formula & space group & system & method & remark & result & measured \\
\hline
aqueous [Zn(C$_{6}$H$_{5}$N$_{3}$)(H$_{2}$O)$_{5}$]²⁺ ion & - & octahedral, singlet, ligand bound by 1 ring N, protonated at ring N; ligand, in any protonation state: benzotriazole & B3LYP-D4/C-PCM with no outer waters & - & distance from the most positive H to its bonded O atom 0.971 Å; zero-point vibrational energy 606.2 kJ mol⁻¹; CN_Zn 6 & - \\
wurtzite-phase GaN(0001) layer between two molybdenum (110) contacts held at the same potential & - & 8 cation planes thick, bcc Mo strained to fit the film, abrupt single-domain model, planes counted from the interface that the polarization points away from & r2SCAN+rVV10 & not checked against measurements & polar cation–anion offset (out of plane, cation plane no. 7) 0.65 Å; polar cation–anion offset (out of plane, cation plane no. 8) 0.71 Å & - \\
bixbyite indium(III) oxide & Ia$\bar{3}$ & yttrium atom occupying an indium lattice site (Y$_\text{In}$), charge +1, spin 1/2, on the In site with 6 O at a mean 2.19 Å, about C2 symmetry, nucleus: In with 6 O at 2.16 to 2.24 Å, 2.24 Å from the atom with the most spin, mean of 2 alike & DD-PBE0 on HSE06 geometries & - & ¹¹⁵In nuclear quadrupole coupling constant 153 MHz; net spin within the atom's Voronoi cell -0.004 electrons & - \\
the gas-phase ion-pair formation e⁻ + RuH2(CO) → RuH(CO)⁺ + H⁻ + e⁻ & - & - & CCSD(T)//ωB97X-D3(BJ) & not checked against measurements & thermochemical onset at 0 K 10.30 eV & - \\
HfF$_{4}$(s) & C2/c & etch reaction HfF4(s) + HNMe2(g) → HfF3(NMe2)(g) + HF(g) & ωB97M-V//r2SCAN+rVV10 & only r2SCAN+rVV10 has a lab check's verdict & ΔE$_{overall}$ per atom removed 3.87 eV & - \\
MoSi$_{2}$ (molybdenum disilicide) & I4/mmm & unsupported 1.17-nm-thick nanosheet with (001) faces, made, 9 atomic layers, both faces Si-terminated and cut 1.29 Å above the next Mo layer, with 9.7 F atoms/nm² adsorbed in an ordered layer on the top face, 300 K, current along [010] & PBEsol on rescaled r2SCAN geometries & not checked against measurements & Sharvin conductance per unit width with E$_{F}$ shifted by -0.2 eV 6.21 G₀/nm; Sharvin conductance per unit width with E$_{F}$ shifted by -0.1 eV 5.51 G₀/nm; Sharvin conductance per unit width with E$_{F}$ shifted by +0.1 eV 6.06 G₀/nm; Sharvin conductance per unit width with E$_{F}$ shifted by +0.2 eV 6.18 G₀/nm & - \\
single Mg atom on bicrystalline freestanding monolayer h-BN, 21.8° tilt boundary, 5-7 ring structure with N-N bonds & - & where it lands from above & r2SCAN+rVV10 & - & net Bader charge of Mg 0.08 e; μ_Mg (Hirshfeld) 0.00 Bohr magnetons; net magnetic moment (spin) 0 Bohr magnetons; minimum Mg–N separation 3.61 Å; minimum Mg–B separation 3.73 Å & - \\
low-density a-InGaZnO$_{4}$ model with ρ = 5.24 g·cm⁻³ & - & Zn atom (bonded to 3 O; to 4 O without the defect; 3.34 Å from the defect) at an O vacancy holding one H (charge +1; as H on metal; the missing O was bonded to 1 In and 2 Zn; nearest metals In at 1.9 Å, Zn at 2.2 Å, Zn at 2.3 Å, Zn at 3.3 Å and In at 4.1 Å) & HSE06 on r2SCAN geometries & such values missed their lab check; a learned potential made the glass; includes a lasting rearrangement of the glass & zinc-67 quadrupolar coupling C_Q 50.0 MHz & - \\
loss of one I atom from adsorbed SiI$_{2}$ to the Ni/Si-terminated NiSi(111) surface, leaving SiI* and I* & - & - & harmonic transition-state theory on optB88-vdW//rev-vdW-DF2 & the same calculation in rev-vdW-DF2 missed its lab check on barriers; the surface itself rearranges; a bond is so stretched that an adsorbate may be little more than its pieces; the saddle has no imaginary mode on a rigid slab; the barrier may be too low, as DFT didn't follow the whole path & log10 k$_{f}$(200 °C) in s⁻¹ 11.6; log10 k$_{f}$(300 °C) in s⁻¹ 11.7; log10 k$_{f}$(400 °C) in s⁻¹ 11.8 & - \\
single-atom H adsorbate on the mixed Al+Ni termination of NiAl(110) & - & - & RPBE//rev-vdW-DF2 & the same calculation in rev-vdW-DF2 missed its lab check & formation energy relative to H$_{2}$(g) -0.18 eV & - \\
argutite (germania) & - & complex of a germanium monovacancy and hydrogen in an interstitial position (V$_\text{Ge}$–H$_\text{i}$), charge -2, spin 1/2, about Cs symmetry, nucleus: O with 2 Ge at 1.91 to 1.92 Å, with the most spin & r2SCAN on HSE06 geometries & - & e²qQ/h for ¹⁷O -10.9 MHz; net spin within the atom's Voronoi cell 0.778 electrons & - \\
densified non-crystalline SiO$_{2}$ & - & reaction Si-O + HF → Si-F + H-O of one molecule with one Si-O bond, at one 1.63 Å bond picked as typical, with the attacked Si bonded to 4 O, and the leaving O to 2 Si at an angle of 148° to the bond & r2SCAN on r2SCAN+rVV10 geometries & not checked against measurements; the glass is a bond-switching model & energy of the unreacted molecule adjacent to the bond vs. the isolated molecule and guest-free glass 0.82 eV & - \\
InSb (indium antimonide) & F$\bar{4}$3m & Al_In at the (111) intrinsic stacking fault, charge 0 & r2SCAN (VASP) & - & net atomic charge of Al from Bader analysis, site nearest the fault plane 1.7 e; closest aluminum–antimony contact at the position nearest the plane of the fault 2.707 Å; Al off-site displacement (site nearest the fault plane) 0.01 Å; Bader charge of Al far from the fault 1.7 e; distance from Al to its nearest Sb neighbor in the bulk-like region far from the fault 2.707 Å; Al off-site displacement (far from the fault plane) 0.00 Å & - \\
gaseous Ru(iPrCp)⁺ & - & singlet, cation of: (isopropylcyclopentadienyl)ruthenium & ωB97X-D3(BJ) & - & shortest center-to-ligand Ru-C distance 2.083 Å; longest Ru–C distance from the central atom to a ligand 2.093 Å & - \\
CaCu5-type Cu$_{5}$Sr & - & - & r2SCAN & - & lattice parameter along the a axis 5.2156 Å; lattice parameter c 3.9839 Å & a = 5.261, c = 4.058 Å (diffraction) \\
wz-AlN with a cation-site Sc concentration of 12.5% & - & stress-free, one quasi-random Al42Sc6N48 cell & r2SCAN & - & unit-cell edge length a 3.164 Å; lattice constant c 5.004 Å & - \\
gas-phase dissociative electron attachment e⁻ + InEt2(hmds) → InEt(hmds) + C2H5⁻ & - & hmds: bis(trimethylsilyl)amido & B2GP-PLYP-D3(BJ)//ωB97X-D3(BJ) & not checked against measurements & thermochemical onset at 0 K 2.77 eV & - \\
ZnO in the wurtzite structure with 2.08% of its O atoms removed without charge compensation & - & stress-free, Zn48O47 cell, single domain & r2SCAN+rVV10 & - & clamped-ion e33 -0.69 C/m2; internal-strain term of e33 1.96 C/m2; unrelaxed-ion elastic constant C33 312 GPa & - \\
monoclinic gallium(III) oxide & - & oxygen monovacancy (V$_\text{O}$), on the O site with 3 Ga neighbours at a mean 1.91 Å, net spin 1 μB at charge +1 and 0 μB at charge 0, in a metastable form at charge 0 & HISS + one-dimensional multiphonon theory with HSE06 coupling & one charge is never the lowest (negative U); near or past the s-wave limit, so it only shows fast capture; such values missed their lab check badly, and real capture can be far faster & electron capture cross-section σ$_{n}$ at 300 K via direct multiphonon emission, defect charge q = +1 before capture 6.9e-13 cm² & - \\
anatase TiO2 with 5 Zr for Ti in 8 formula units & - & one quasi-random cell, stress-free, space group P2, the ideal anatase cell's axes a ≤ b & r2SCAN+rVV10 & this method missed its lab check & polar soft-mode frequency ω$_{SM}$ along a 256 cm-1; ω$_{soft}$ (E ∥ b) 256 cm-1; frequency of the soft mode polarized along c 307 cm-1; soft-mode fraction of the ionic dielectric constant along a 0.24; soft-mode share of the b-axis lattice permittivity 0.24; proportion of the ionic dielectric response along c arising from the soft phonon 0.42 & - \\
4-formula-unit SrTiO$_{3}$ perovskite supercell with 1 Hf substituted for Ti & - & (001) film at 0% biaxial strain, space group P1 & DD-PBE0 on r2SCAN+rVV10 geometries & not checked against measurements; for one orientation of the dopants & calculated energy gap 3.90 eV & - \\
amorphous In-Ga-Zn oxide (In:Ga:Zn = 5:1:6) & - & O atom (bonded to 1 In and 2 Zn; to 2 In and 2 Zn without the defect; 2.61 Å from the defect) at an O vacancy holding one H (charge -1; as H on metal; the missing O was bonded to 4 In; nearest metals In at 1.7 Å, In at 2.2 Å, In at 2.3 Å, In at 2.6 Å and In at 3.7 Å) & r2SCAN & not checked against measurements; a learned potential made the glass; it may ionize in a larger cell; metals trap two of the electrons, and in HSE06 such forms are almost never as stable as charge +1; without the cell's charged background, about 0.2 eV higher per unit of positive charge; with the core hole its sign may differ & O 1s XPS binding energy shift (initial-state approximation) referenced to the mean of all O sites in the defect-free film -0.10 eV; ΔE$_{B}$(O 1s, initial state) with respect to the same site in the defect-free cell -0.20 eV & - \\
formation of [Ru(C$_{3}$H$_{4}$N$_{2}$)(H$_{2}$O)$_{5}$]³⁺ from [Ru(H$_{2}$O)$_{6}$]³⁺ and C$_{3}$H$_{4}$N$_{2}$ in water with loss of H$_{2}$O & - & ligand, in any protonation state: imidazole & ωB97M-V/C-PCM//B3LYP-D4 with no outer waters & the same calculation in ωB97M-V/SMD missed its lab check & log₁₀ K$_{bind}$ (25 °C) 15.9 & - \\
gas-phase dissociation MeCp → C5H4 (SMILES [C]1C=CC=C1) + CH3 & - & parent molecule: methylcyclopentadienyl radical & CCSD(T)//ωB97X-D3(BJ) & not checked against measurements & D_0 4.47 eV & - \\